Calculated properties

compound & symmetry & system & method & remark & result & observed \\
\hline
rock-salt ScN & Fm-3m & - & GGA-PBEsol & - & V/N 11.1 Å^3/atom & volume = 10.94 Å³/atom (diffraction) \\
ordered TiSi0.75Ge0.25 & #47 & ε_biax = -1% in the (010) plane & GGA-PBEsol & - & unit-cell edge length a 3.592 Å; length of lattice vector b 4.268 Å; c lattice constant 15.02 Å; density 5.023 g/cm3; average distance from each atom to its closest neighbor 2.592 Å; minimum first-shell distance around Si 2.574 Å & - \\
PdPtNi6 & P4/mmm & - & EAM (force field) & - & incompressibility 191 GPa & - \\
Ag2Cu2Al & #71 & - & EAM (force field) & - & incompressibility 121 GPa & - \\
PbNbO3 & #87 & - & SevenNet-l3i5 (machine-learned potential) & doubtful: it relaxed to a cell whose proportions differ from the given one's by over 8% & V/N 18.3 Å^3/atom & - \\
LiGa & Fd-3m & on the lattice of LiAl & PBEsol+SOC & - & mean Fermi velocity ⟨vF⟩ 6.279 10⁵ m/s & - \\
stage-1 EuC6 & - & - & MACE-MPA-0 (machine-learned potential) & - & ΔEf -0.19 eV per atom & - \\
ordered Hf0.75Zr0.25S1.25Se0.75 & #8 & ε_biax = -0.5% in the (100) plane & PBE+D3(BJ) & doubtful & electron effective mass m* 0.48 m0 & - \\